DFT results

## triclinic BiLu2OF7 in #1
HSE06 results
magnetization M: 0.00 μB per atom

## trigonal PbCs2F6 in #164
DD-r²SCANH with spin-orbit coupling results
calculated energy band gap: 8.96 eV

## orthorhombic C3H6P2O3 in #31
r²SCAN+D4 results
V/N: 10.7 Å³/atom
expt.: volume 11.12 Å³/atom (173 K, diffraction)

## K2NiF4-type barium orthoplumbate
PBE results
calculated energy band gap: 1.30 eV
expt.: band gap 1.7 eV (tetragonal, powder)

## monoclinic WDyB3 in #11
PBE results
V/N: 11.5 Å³/atom

## orthorhombic PtNi2O4 in #65
r²SCAN+U results
ΔEf: -0.99 eV per atom

## trigonal FeC2N2 in #162
r²SCAN results
ρ: 2.80 g cm⁻³
E_compound − E_competing phases: 282 meV atom⁻¹
energy of cohesion: 5.67 eV per atom
expt.: FeC2N2 (amorphous): density 1.6 g/cm³

## Cu2Zn2Al4Te9 in C2
r²SCAN+rVV10 results
ΔEf: -0.47 eV per atom

## rhombohedral titanium diboride in #166
PBE results
V/N: 9.4 Å³/atom
expt.: TiB2 (P6/mmm): volume 8.59 Å³/atom (diffraction)

## rhombohedral MgLiF3 in #161
r²SCAN results
shear modulus μ: 50 GPa
Young's modulus E: 125 GPa

## orthorhombic GaBaH5 in #31
HSE06 results
calculated energy band gap: 4.17 eV

## rhombohedral MoAlO3 in #148
r²SCAN+U results
V/N: 10.2 Å³/atom

## LiCr2O4 in C2/c
r²SCAN+U results
transport spin polarization for the optimal current direction: 0.0 %
maximum altermagnetic spin splitting: 0.00 eV
mean altermagnetic spin-splitting energy ⟨ΔE⟩: 0.000 eV
stabilization energy of the best altermagnetic state over the best non-altermagnetic state: -0.3 meV per magnetic atom

## Ti3B4 in Immm
r²SCAN results
magnetization M: 0.00 μB per atom

## monoclinic ordered Rb0.5K0.5AuS3 in #5
r²SCAN+rVV10 results
magnetization M: 0.00 μB per atom

## K2FeVS4 in P4222
HSE06 results
V/N: 25.4 Å³/atom

## orthorhombic Al3TlTe5 in #63
r²SCAN+rVV10 results
V/N: 32.5 Å³/atom

## Th2CuGa6 in Fm-3m
r²SCAN results
ΔEf: -0.47 eV per atom

## tetragonal Ba2TeCl3 in #139
r²SCAN results
V/N: 35.1 Å³/atom

## cubic lanthanum fluoride in #225
PBE results
ρ: 6.44 g cm⁻³
energy of cohesion: 5.89 eV per atom
expt.: LaF3 (P-3c1): density 5.9 g/cm³ (293 K), cohesive energy 6.13 eV per atom (heats of formation)

## monoclinic arsenic telluride
rev-vdW-DF2 results
ρ: 6.15 g cm⁻³
E_compound − E_competing phases: -11 meV atom⁻¹
expt.: density 6.25 g/cm³ (monoclinic)

## Ca4Mn3O9 in Cm
r²SCAN results
max. atomic moment: 3.91 μB
magnetisation μ0M: 0.00 T
ferromagnetic stabilization energy relative to the lowest competing magnetic order: -155.3 meV per magnetic atom

## rhombohedral Zn4Li6O7 in #146
r²SCAN results
V/N: 10.0 Å³/atom

## Cs4Ni3In5 in P-3m1, no spin
r²SCAN results
ρ: 3.76 g cm⁻³
energy of cohesion: 2.57 eV per atom
Fermi-level density of states: 0.52 per eV per atom